Simulation summary

Formula	Space group	Case	Theory	Atomic volume [Å³ per atom]	measured
ordered Ga2.5Al0.5NSb2	P3m1, #156	-	DFT-PBEsol	22.7	-
VNiAs	Pnma	+2% uniaxial strain along [100]	DFT (r2SCAN)	12.9	-
SnCN2	R-3m, #166	-	WC	16.2	-
AlB2-type HfB2	P6/mmm	+3% uniaxial strain along [0001]	DFT (r2SCAN)	10.1	unstrained HfB2 (P6/mmm): volume 9.90 Å³/atom (diffraction)